First-principles data

crystal & symmetry & case & theory & remark & result & measured \\
\hline
La2OSe2 & Ibam & - & MACE-MPA-0 (machine-learned potential) & - & volume 24.3 Å³/atom & - \\
Pt2BaAs & I-42d & under 1.5 GPa & PBEsol & - & volume 26.5 Å³/atom & - \\
MgZnCdHgSe4 & I-4 & - & MS-PBEl & - & theoretical band gap 1.02 eV & - \\
Sn2CdZnP3Sb & P1 & - & PET-OMAD-S (machine-learned potential) & - & shear modulus (Hill average) 27.67 GPa; Young's modulus (Hill average) 71.80 GPa; Poisson's ratio (Hill average) 0.297; longitudinal speed of sound in a polycrystal 4.330 km/s; transverse speed of sound in a polycrystal 2.325 km/s; elastic Debye temperature 262.4 K & - \\
RbLi2F3 & I4/mmm & - & PBEsol & - & shear modulus (Hill average) 19.40 GPa; Young's modulus (Hill average) 51.57 GPa; Poisson's ratio (Hill average) 0.329 & - \\
ZnRuTi2 & P4/mmm & - & PET-OMat-S (machine-learned potential) & - & formation energy -0.46 eV/atom & - \\
Ru2SrS4O2 & C2 & (001) in-plane biaxial strain of +1% & PBEsol & - & density of states within about 0.2 eV of the Fermi level 0.449 states/eV per atom; energy relative to the unstrained cell 1.705 meV/atom; mean in-plane stress, positive in tension 1.536 GPa & - \\
ZnTe & R3m & - & PBEsol & without LO-TO splitting & highest zone-center phonon 195 cm-1 & ZnTe (F-43m): highest zone-centre phonon 176.8 cm⁻¹ (inelastic neutron scattering at room temperature) \\
BaAuNiGa & R3m & - & GAM & - & formation energy -0.15 eV/atom & - \\
InNaS2 & P-3m1 & - & PBEsol & - & highest zone-centre vibration of the computed cell 283.1 cm⁻¹ & - \\
Zn4HfTi & F-43m & at the lattice parameters of TiNbZn4 & LDA & - & magnetic moment 0.23 μB/atom & - \\
ZnCd3S2Te2 & R3m & - & r2SCAN & - & formation energy -0.67 eV/atom & - \\